DFT results

| Compound | Symmetry | System | Theory | Remark | Result | experimental value |
|---|---|---|---|---|---|---|
| Hf3S2SeTe3 | P31m | - | r2SCAN+D3(BJ) | - | enthalpy of formation -1.37 eV/atom | - |
| sigma-nickel diphosphate | - | neutral Va_O defect (site 1 of 4), 44 atoms per supercell | r2SCAN | not the ground state | net spin magnetization integrated over the cell 16 μ_B; largest atomic spin magnetic moment 1.732 μ_B | - |
| GaAl5N6 | P3m1 | - | HSE06 | - | theoretical largest energy gap near the Fermi level 4.866 eV; theoretical energy gap between occupied and unoccupied states 4.866 eV | - |
| Sc3Ru2NiSn3 | - | (10-10) film, about 13 Å thick (on the ordered crystal's own axes), with Lu for the outermost Sc | HISS+SOC | - | N(E) within ~0.2 eV of E_F 0.608 states/eV per atom | - |
| delta′-niobium mononitride | P63/mmc, #194 | As_Nb defect, sublattice concentration 1/24 | HSE06 | - | substitution energy E_sub 5.73 eV | - |
| Zr2AuAg | I4/mmm, #139 | Cd_Ag defect, sublattice concentration 1/8 | r2SCAN | - | N(E) within ~0.4 eV of E_F 0.927 states/eV per atom | - |
| CoPS (cobalt phosphosulphide) | Pmn21, #31 | (010)-oriented surface, film 8.7 angstroms in thickness | r2SCAN | - | surface energy σ 1.64 J/m2 | - |
| Ta2NiSi2 | C2/m, #12 | - | PBEsol | - | average volume per atom 13.9 A^3/atom | - |
| ordered In0.5Ga0.5As | P-4m2, #115 | - | LDA | - | theoretical energy gap between occupied and unoccupied states 0.000 eV | - |
| HfAg3S4 | P-43m | Sc substituting for Hf, 1 in 4 | r2SCAN | - | cell length a 6.090 Å; average nearest-neighbor distance at the 4-coordinate dopant site 2.410 Å; relative change in volume per atom -0.890 % | - |
| CaAl2Se4 | Cccm | neutral Al-on-Se antisite (site 2 of 2), 28-atom cell, from the pure elements | r2SCAN+D3(BJ) | doubtful: it includes the strain energy of another functional's geometry | energy of formation 5.10 eV | - |
| YSc6InN8 | C2/m, #12 | - | PBE0 | - | theoretical largest energy gap near the Fermi level 2.099 eV; theoretical energy gap between occupied and unoccupied states 2.099 eV | - |
| ordered W0.5Mo0.5Ge0.5Si1.5 (010) | Cmcm, #63 | film 4.0 angstroms in thickness | HSE06 | doubtful: it includes the strain energy of another functional's geometry | surface energy σ 2.35 J/m2 | - |
| wurtzite magnesium telluride | - | - | WC | - | theoretical largest energy gap near the Fermi level 2.232 eV; theoretical energy gap between occupied and unoccupied states 2.232 eV | band gap = 3.49 eV (β, wurtzite, direct) |
| Mn2NiAl3 | P4/mmm, #123 | - | HSE06 | - | theoretical electronic band gap 0.00 eV | - |
| HfAl3 | Fmmm | - | LAK | - | N(E) within ~0.4 eV of E_F 0.311 states/eV per atom | - |
| Cs2Li3GaO4 | Ibam | Ni substituting for Li (site 2 of 2), 1 in 12 | RS-DDH | - | theoretical largest energy gap near the Fermi level 3.959 eV; theoretical energy gap between occupied and unoccupied states 3.959 eV; net spin magnetization integrated over the cell 1 μ_B; largest atomic spin magnetic moment 0.951 μ_B | - |
| Sc8Te | P-62m, #189 | neutral Va_Sc defect (12-fold site), 27-atom cell, Sc-rich growth conditions | PET-OMAD-S (machine-learned potential) | - | energy of formation 1.82 eV | - |
| Ru3Pd3Al5Ga | Cmm2, #35 | - | PBEsol | - | enthalpy of formation -0.79 eV/atom | - |
| Au5AgSb | P4/mmm | - | r2SCAN | - | cell length a 4.079 Å; lattice parameter c 8.283 Å | - |
| CaIrO3 (calcium iridate) | R-3, #148 | (0001)-oriented surface, film 19.4 angstroms in thickness | HSE06 | - | net magnetization 0.20 μ_B/atom | - |
| PtAu3 | P4/mmm, #123 | - | PBEsol | - | average volume per atom 16.7 A^3/atom | - |
| gamma-GaSe | R3m | Rh substituting for Se (site 2 of 2), 1 in 14 | r2SCAN | - | theoretical largest energy gap near the Fermi level 1.042 eV; theoretical energy gap between occupied and unoccupied states 0.000 eV | undoped GaSe (R3m): band gap = 2.0 eV |
| SeS2 | P1 | - | HSE06+D3(BJ) | - | theoretical largest energy gap near the Fermi level 2.419 eV; theoretical energy gap between occupied and unoccupied states 2.419 eV | - |
| Co2AlSi2 | P-3m1, #164 | Sn_Si defect, sublattice concentration 1/18 | r2SCAN | - | cell length a 3.915 Å; lattice parameter c 4.617 Å; average nearest-neighbor distance at the 11-coordinate dopant site 2.659 Å; relative change in volume per atom 1.830 % | - |
| Rb2AlGaSe3S | P1 | - | r2SCAN | - | hole effective mass (harmonic mean over directions) 1.437 mₑ; isotropic shear modulus μ (Hill approximation) 7.83 GPa; polycrystalline Young's modulus (Hill) 20.17 GPa; excess enthalpy over a mechanical mixture of P1 Rb2Al2Se3S and P1 Rb2Ga2Se3S 1.850 meV atom⁻¹; Poisson's ratio (Voigt–Reuss–Hill average) 0.288; longitudinal wave velocity of the polycrystalline aggregate 2.719 km/s | - |
| Mg2Rh | I4/mcm, #140 | Li_Mg defect, sublattice concentration 1/16 | PBEsol | - | substitution energy E_sub 0.73 eV | - |
| BiSbSeTe2 | Cm, #8 | Sn_Bi defect (next to 3 Se and 3 Te), sublattice concentration 1/6 | HSE06 | doubtful: a missing or small moment may come from starting with too little spin, or none | net spin magnetization integrated over the cell 0.000 μ_B; largest atomic spin magnetic moment 0.000 μ_B | - |
| Ca2MgCu4Si3 | C222 | Ti substituting for Ca, 1 in 6 | HISS | - | N(E) within ~0.4 eV of E_F 0.317 states/eV per atom | - |
| Mg3S2Se | Cm | - | LDA | - | hole effective mass (harmonic mean over directions) 0.624 mₑ | - |
| Pd2NiF8 (100) | C2/m, #12 | film 4.5 angstroms in thickness | r2SCAN | not the ground state | mean NN distance 1.930 Å; slab thickness between the outermost nuclei 2.255 Å; shortest interatomic distance 1.725 Å | - |
| CaBi2ZrO6 | R3 | neutral O interstitial, 30-atom cell | DD-r2SCANH+SOC | - | theoretical largest energy gap near the Fermi level 4.313 eV; theoretical energy gap between occupied and unoccupied states 4.313 eV | - |